Cu4Ni3MoO8 in R-3m, no. 166 was studied in r2SCAN, where its ΔE_f equals -1.12 eV per atom. The (01-12) facet of V2Mo3 in R-3m, no. 166 was studied in r2SCAN, where its surface energy σ equals 3.26 J/m^2. Within r2SCAN, Ca4Mg13Al12 in I-43m, no. 217 is found to have a magnetization M of 0.00 μB per atom. Within r²SCAN+rVV10, from the optical spectrum, AlHf4S8 in F-43m, no. 216 is found to have a Drude plasma frequency of 2.30 eV. Within Boltzmann equation in r²SCAN, HgCd3Sb3As2P3 in P21, no. 4 (temperature: 300) is found to have a mean ratio of phonon line width to phonon frequency at room temperature (DFT-BTE, r2SCAN) of 2.13 % and a fraction of the phonon thermal conductivity carried by interband tunneling at room temperature (r2SCAN BTE) of 8.74 %. LaIr4Sn2GeSb9 in P1 was studied in HSE06, where its calculated lowest direct bandgap equals 0.84 eV. 1T-TaSe2 in P-3m1, no. 164 was studied in r²SCAN, from the optical spectrum, where its Drude plasma frequency equals 4.61 eV. As measured, TaSe2 (P63/mmc) has a plasma energy of 0.746 eV (single crystal, along c, polarised reflectivity). CrGeO3 in P-31m, no. 162 was studied in r2SCAN, where its largest atomic magnetic moment equals 2.36 μB, its magnetisation μ_0M equals 0.00 T and its E(lowest non-FM order) − E(FM) equals -93 meV per magnetic atom.